With HSE06, we obtain for a neutral N interstitial in YScN2 (space group R3m) (48-atom cell) (remark: doubtful: the result may have an error that comes from the set-up or the analysis) a largest spin moment on one atom of 0.179 μB.
Calculations on Nb substituting for Sn in Ca2SnO4 (space group Pbam) (1 in 4) with PBEsol (remark: doubtful: differences from other cells or methods may come from unequal k-meshes, smearings or other settings) yield a largest spin moment on one atom of 0.181 μB.
With PBEsol+U, we obtain for CuYF6 (space group R-3, rhombohedral) a largest spin moment on one atom of 1.147 μB.
Calculations on Ca3CoMnO6 (space group R-3c) with PBEsol+U yield a largest spin moment on one atom of 2.936 μB.
With HSE06, we obtain for the (11-20) face of ilmenite TiNiO3 (d_slab = 5.0 Å) (remark: not the ground state) a largest spin moment on one atom of 1.732 μB.
Calculations on a slab model of the (11-20) surface of IrKF6 (~8 Å thick, indexed on the ordered crystal's axes) with HISS yield a largest spin moment on one atom of 1.192 μB.
Calculations on PrSF (space group P4/nmm) with r2SCAN yield a largest spin moment on one atom of 1.865 μB.
With r2SCAN+rVV10, we obtain for In2FeSe4 (space group I-4, tetragonal) a largest spin moment on one atom of 3.441 μB.
Calculations on a neutral O-site vacancy (site 1 of 5) in CrCa2PO7 (space group Cm, monoclinic) (33-atom simulation cell) with r2SCAN (remark: doubtful: differences from other cells or methods may come from unequal k-meshes, smearings or other settings) yield a largest spin moment on one atom of 1.846 μB.
Calculations on MnPd2O6 (space group P-31m) with r2SCAN+rVV10 yield a largest spin moment on one atom of 2.682 μB.
Calculations on Mn2InBiO6 (space group R3, rhombohedral) with r2SCAN+rVV10 yield a largest spin moment on one atom of 3.961 μB.
With r2SCAN+rVV10, we obtain for Co2TeO3Cl2 (space group P21/m, monoclinic) a largest spin moment on one atom of 2.591 μB.
With PBEsol, we obtain for an Ir dopant on a Ta site in wolframite-type TaScO4 (space group P2/c, monoclinic) (doped with 25% iridium) (remark: doubtful: two programs disagree under PBEsol) a largest spin moment on one atom of 0.864 μB.
Measurements on CrKS2 (R-3m) find an ordered moment of 3.04 μB (for Cr, by neutron scattering). Calculations on CrKS2 (space group P-3m1, trigonal) with HSE06 yield a largest spin moment on one atom of 3.096 μB.
As measured, RuLaBa2O6 (P-1) has an ordered moment of 1.96 μB (powder, for Ru, neutron diffraction). With LDA, we obtain for RuLaBa2O6 (space group R-3, rhombohedral) (remark: not the ground state; doubtful: the moment doesn't fit the electron count, so bands are partly filled on this k-mesh) a largest spin moment on one atom of 1.831 μB.
Calculations on a S dopant on a Cl site in rhombohedral YOCl (1-in-8 replacement) with r2SCAN+D3(BJ) (remark: doubtful: differences from other cells or methods may come from unequal k-meshes, smearings or other settings) yield a largest spin moment on one atom of 0.714 μB.
Calculations on the (10-10) face of PtCoF6 (space group R-3, rhombohedral) (d_slab = 5.8 Å) with PBEsol yield a largest spin moment on one atom of 2.801 μB.
With HSE06+D3(BJ), we obtain for an As dopant on a S site (site 5 of 6) in VWS3Te (space group P3m1, trigonal) (1-in-18 replacement) a largest spin moment on one atom of 1.201 μB.
With BLYP, we obtain for the (100) face of MnKCl3 (space group P4/mbm, tetragonal) (d_slab = 10.3 Å) (remark: not the ground state) a largest spin moment on one atom of 4.629 μB.
Calculations on VTmO4 (space group I41/amd, tetragonal) with mTASK yield a largest spin moment on one atom of 1.910 μB.
Calculations on a Ru dopant on an Ag site in delafossite InAgO2 (space group R-3m, rhombohedral) (1-in-7 replacement) with r2SCAN (remark: doubtful: differences from other cells or methods may come from unequal k-meshes, smearings or other settings) yield a largest spin moment on one atom of 1.884 μB.
Calculations on the (110) face of FeAgCs2Cl6 (space group Fm-3m, cubic) (d_slab = 14.3 Å) with AM05 (remark: not the ground state) yield a largest spin moment on one atom of 3.863 μB.
Calculations on Si substituting for P in Sr3Ca3As4P2 (space group P-62m) (1 in 6) with DSH yield a largest spin moment on one atom of 0.130 μB.
With revTPSS, we obtain for SnCoO3 (space group R-3, rhombohedral) a largest spin moment on one atom of 2.621 μB.
Calculations on Zn substituting for Al in ScIn2AlN4 (space group P2/m) (1 in 4) with r2SCAN+D3(BJ) yield a largest spin moment on one atom of 0.090 μB.
Experiment gives FePO4 (Pnma) an ordered moment of 4.15 μB (for Fe, at 2 K, by neutron diffraction, on a powder). Calculations on FePO4 (space group P-1, triclinic) with r2SCAN yield a largest spin moment on one atom of 3.971 μB.
Calculations on a Te dopant on an I site in Rb2N3I (space group P4/mbm, tetragonal) (1-in-8 replacement) with HSE06 (remark: doubtful) yield a largest spin moment on one atom of 0.788 μB.
With HSE12s, we obtain for Sm2CN2O2 (space group P-3m1, trigonal) a largest spin moment on one atom of 4.890 μB.
With LDA, we obtain for a neutral Mo-site vacancy (next to 6 Se) in Mo3WSe7Te (space group Pm, monoclinic) (24-atom simulation cell) a largest spin moment on one atom of 0.007 μB.
Calculations on Na2MnSiSe4 (space group P-4) with r2SCAN+rVV10 yield a largest spin moment on one atom of 4.404 μB.
With HISS, we obtain for the (010) face of TiVLiSe4 (space group Cm, monoclinic) (d_slab = 6.9 Å) a largest spin moment on one atom of 1.927 μB.
In the lab, UKO3 (Pm-3m) shows an ordered moment of 0.2 μB (for U, low-temperature neutron powder diffraction). Calculations on UKO3 (space group Pm-3m, cubic) with PBEsol yield a largest spin moment on one atom of 0.841 μB.